* Hf3Co6B3Si2Ge (space group Fmm2): DFT-r2SCAN volume 11.7 Å³ per atom
* Ni9PdSn2 (space group P4/mmm): DFT-PBEsol volume 12.1 Å³ per atom
* hafnium germanate (HfGeO4) (space group Cmmm), -2.4% equibiaxial strain in (100): DFT-r2SCAN volume 10.5 Å³ per atom [experiment: unstrained HfGeO4 (I41/a): volume 10.34 Å³/atom (diffraction)]
* TiNbNi2Zn2 (space group P-3m1), +1.5% equibiaxial strain in (0001): DFT-PBEsol volume 13.4 Å³ per atom
* Cs2Ba2PAs (space group P4mm): DFT (LDA) volume 40.0 Å³ per atom
* Pb2CdS2Se (space group Imm2): DFT-HSE06 volume 25.5 Å³ per atom
* ZrVCu2Si4 (space group P4mm): DFT-PBEsol volume 13.8 Å³ per atom
* Ba2Ca2Ag4BiSb3 (space group Cm): PET-MAD-S 1.6 (machine-learned potential) volume 28.9 Å³ per atom
* La4PtSeS2 (space group Cmmm): DFT-PBEsol volume 26.0 Å³ per atom
* CuNb2Sb3 (space group P-4m2): r2SCAN+SOC volume 19.8 Å³ per atom
* BaSrZn2Si2 (space group P-6m2): PET-OMAD-S (machine-learned potential) volume 24.5 Å³ per atom
* TiAl2 (space group I4_1/amd), +1.5% equibiaxial strain in (001): DFT-r2SCAN volume 16.0 Å³ per atom [experiment: unstrained TiAl2 (Cmmm): volume 16.09 Å³/atom (diffraction)]
* B3Al5As3Bi5 (space group R3m): DFT-r2SCAN volume 24.6 Å³ per atom
* Ti3Cu (space group Pm-3m), +0.5% equibiaxial strain in (110): DFT (LDA) volume 14.6 Å³ per atom [experiment: unstrained Ti3Cu (P4/mmm): volume 15.53 Å³/atom (diffraction)]
* YRu2GaC (space group Cmcm): DFT-PBEsol volume 15.3 Å³ per atom
* CuAuLi8 (space group I41/a): DFT-PBEsol volume 15.8 Å³ per atom